Q: What does rev-vdW-DF2 give for γ-InSe (uniaxial strain ε = -1.5% along [1-100])?
A: The volume is 30 Å³/atom.

Q: What does r²SCAN+rVV10 give for HfTiSn2 in P4/mmm?
A: The volume is 20 Å³/atom.

Q: What does GGA-PBEsol give for InCu2 in Cmcm, No. 63?
A: The volume is 15 Å³/atom.

Q: What does GGA-PBEsol give for SnGe2C in R3m (-1% biaxial strain in the (0001) plane)?
A: The volume is 19 Å³/atom.

Q: What does HSE06 hybrid DFT give for Si4GeSn3 in Pmm2, No. 25 (at 1 GPa)?
A: The volume is 25 Å³/atom.

Task: estimate the PET-OMAD-S (machine-learned potential) result for PdRh2Hf in P4/mmm, No. 123.
Answer: volume 15 Å³/atom

Q: What does GGA-PBEsol give for Al3GaP2As2 in Amm2, No. 38 (at 2 GPa)?
A: The volume is 21 Å³/atom.

Q: What does r2SCAN meta-GGA give for In2NaKSi2 in P4mm, No. 99?
A: The volume is 27 Å³/atom.

Experiment gives AlAgS2 (P3m1) a volume of 18.14 Å³/atom (diffraction).
Q: What does rev-vdW-DF2 give for AlAgS2 in P-4m2, No. 115?
A: The volume is 21 Å³/atom.

Task: estimate the GGA-PBEsol result for ZnIr2Ti in P4/mmm, No. 123.
Answer: volume 14 Å³/atom

Experiment gives unstrained Fe (Im-3m) a volume of 11.70 Å³/atom (8 K, diffraction).
Q: What does DFT-LDA give for hcp Fe (biaxially strained by -1.5% in the (11-20) plane)?
A: The volume is 9 Å³/atom.

Q: What does r2SCAN meta-GGA give for L21 SnPd2Hf (biaxially strained by +0.8% in the (001) plane)?
A: The volume is 18 Å³/atom.

Q: What does GGA-PBEsol give for Zn3Mg3GeO8 in C2/m, No. 12?
A: The volume is 10 Å³/atom.

Q: What does r2SCAN meta-GGA give for InCdPSe in R3m, No. 160 (uniaxial strain ε = -4.5% along [0001])?
A: The volume is 27 Å³/atom.

Task: estimate the rVV10 result for PtWS3Se in P3m1, No. 156.
Answer: volume 20 Å³/atom

Q: What does r2SCAN meta-GGA give for AlIn4N2P3 in R3m, No. 160?
A: The volume is 20 Å³/atom.

As measured, unstrained SiC (P3m1) has a volume of 10.34 Å³/atom (diffraction).
Task: estimate the MEAM (force field) result for 33R-SiC in R3m, No. 160 (biaxially strained by +1.5% in the (0001) plane).
Answer: volume 11 Å³/atom

Task: estimate the r²SCAN+D3(BJ) result for Li2KSbSe4 in I-42m, No. 121.
Answer: volume 27 Å³/atom

Task: estimate the HSE06 hybrid DFT result for KBrF2 in C2/m, No. 12.
Answer: volume 25 Å³/atom

Q: What does GGA-PBEsol give for Pb2SnSSe2 in Imm2 (remark: doubtful: it relaxed to a cell whose proportions differ from the given one's by over 8%)?
A: The volume is 27 Å³/atom.

Q: What does HSE06 hybrid DFT give for TiWHf2Si4 in Pmm2, No. 25?
A: The volume is 16 Å³/atom.

Task: estimate the GAM result for NaAg2Cl3 in Immm.
Answer: volume 26 Å³/atom

Task: estimate the HSEsol result for InNiRhSc in F-43m, No. 216.
Answer: volume 15 Å³/atom

Task: estimate the SCAN result for NiAlAs in F-43m.
Answer: volume 15 Å³/atom

Task: estimate the HSE12 result for CuV3Ti2 in R-3m, No. 166.
Answer: volume 14 Å³/atom

Q: What does r²SCAN+rVV10 give for PtGeS2Se in C2/m, No. 12?
A: The volume is 23 Å³/atom.

Task: estimate the GGA-PBEsol result for Ge4S2SeTe in Cm, No. 8 (at 2 GPa).
Answer: volume 21 Å³/atom

Task: estimate the r²SCAN+rVV10 result for WTiS2Te2 in P3m1, No. 156.
Answer: volume 22 Å³/atom

Q: What does r²SCAN+rVV10 give for GaSc3O in Pm-3m, No. 221?
A: The volume is 16 Å³/atom.

Q: What does PET-MAD-S 1.6 (machine-learned potential) give for ZrHfGe2O8 in I-4m2, No. 119 (biaxially strained by +1.6% in the (100) plane)?
A: The volume is 12 Å³/atom.

Task: estimate the HSE12s result for Ge4SSeTe2 in R3m, No. 160 (biaxially strained by -1% in the (0001) plane).
Answer: volume 25 Å³/atom

Task: estimate the PET-MAD-S 1.6 (machine-learned potential) result for B4P3Sb in Amm2, No. 38.
Answer: volume 13 Å³/atom